The (110) surface of RuRh2Pd in P4/mmm (5.7 Å film) was studied in DFT (r2SCAN) (remark: doubtful), where its density of states within about 0.2 eV of the Fermi energy equals 1.212 states/eV per atom.

The (10-10) surface plane of hexagonal Ti6Ga2As in P-62m (t_film = 12.1 Å) was studied in DFT (r2SCAN), where its average nearest-neighbor distance ⟨dNN⟩ equals 2.615 angstrom, its extent of the slab's atomic coordinates along the surface normal equals 10.48 angstrom and its shortest nearest-neighbor distance equals 2.532 angstrom.

Within vdW-DF-cx, Au at the Ca position (AuCa) in post-titanite CaGe2O5 (site fraction 1/4) is found to have a calculated energy gap between occupied and unoccupied states of 0.441 eV.

Within sX-LDA, the (100) surface plane of m-HfO2 (t_film = 15.1 Å) is found to have a calculated minimum direct band gap of 4.883 eV. In the lab, bulk HfO2 (monoclinic, P21/c) shows a smallest direct gap of 5.61 eV (powder, 300 K, diffuse reflectance).

A film, in (001) orientation, of LaBiO4 (~10 Å thick, indexed on the ordered crystal's axes, outermost O replaced by S) was studied in hybrid DFT (HSE06), where its calculated bandgap energy equals 1.25 eV.

Within hybrid DFT (HSE06), As at the Si position (AsSi) (site 6 of 8) in rhombohedral Mo2Co2Ni3Si8 in R3m (site fraction 1/24) is found to have an energy of substitution of 0.19 eV.

orthorhombic Nb2Pt3 in Fmmm was studied in DFT (PBEsol), where its volume equals 15.7 A^3/atom.

A neutral Mo vacancy in NaMo6Se8 in R-3 (30-atom cell) was studied in MS-B86bl, where its density of states within about 0.4 eV of the Fermi energy equals 0.478 states/eV per atom.

Within hybrid DFT (HSE06), the (010) surface plane of orthorhombic BaCo2Ga5 in Immm (t_film = 13.7 Å) is found to have a calculated bandgap energy of 0.00 eV.

Within DFT (r2SCAN), the (110) surface of K2CuO2 in I4/mmm (10.9 Å film) is found to have a maximum atom-resolved spin moment of 0.437 μ_B.

The (11-20) surface of Y2InP in R-3m (5.8 Å film) was studied in hybrid DFT (HSE06), where its calculated bandgap energy equals 0.00 eV.

hexagonal Ti4GaSn in P-6m2 was studied in DFT (PBEsol), where its compression modulus equals 127 GPa.